First-principles data

KV(HPO3)2 in Cmc21 was studied in r²SCAN+U, where its volume equals 12.6 Å³ per atom.

Within r²SCAN+rVV10, MgWMo2Se6 in #2 (non-spin-polarized) is found to have a volume of 20.6 Å³ per atom.

NiW2O7 in #9 was studied in r²SCAN+U+rVV10, where its volume equals 11.0 Å³ per atom.

Within r2SCAN, Ga2ZrO5 in #15 is found to have a volume of 11.0 Å³ per atom.

Within r2SCAN, Zr9Nb11Si16 in #2 (non-spin-polarized) is found to have a volume of 16.8 Å³ per atom.

PaVN3 in Pnma was studied in r2SCAN, where its volume equals 11.2 Å³ per atom.

In in #141 was studied in r2SCAN, where its volume equals 27.1 Å³ per atom. Experimentally, In (I4/mmm) has a volume of 25.49 Å³/atom (diffraction).

Within r²SCAN+rVV10, CsNaPbF6 in P312 is found to have a volume of 20.8 Å³ per atom.